DFT results

Calculations on CuPt-ordered GaAlAs2 (-3% strain applied along the [0001] axis) with CHGNet 0.3.0 (machine-learned potential) yield an energy difference ΔE with respect to the unstrained lattice of 1.737 meV atom⁻¹ and a uniaxial stress (tension positive) of -0.872 GPa.

With GFN1-xTB (tight binding), we obtain for SiGe (space group #166) (+3% strain applied along the [11-20] axis) (remark: without LO-TO splitting) a highest optical phonon frequency at Γ of 423 cm⁻¹. Measurements on Si0.5Ge0.5 (diamond-type random alloy, Fd-3m) find a highest zone-centre phonon of 490 cm⁻¹ (film, 300 K, Raman scattering).

Calculations on Na2TaNbO6 (space group #148) with LDA yield a volume of 11 Å3/atom.

With PBE, we obtain for Mn4Co8AlSi3 (space group #166) a ΔE_f of -0.4 eV atom⁻¹.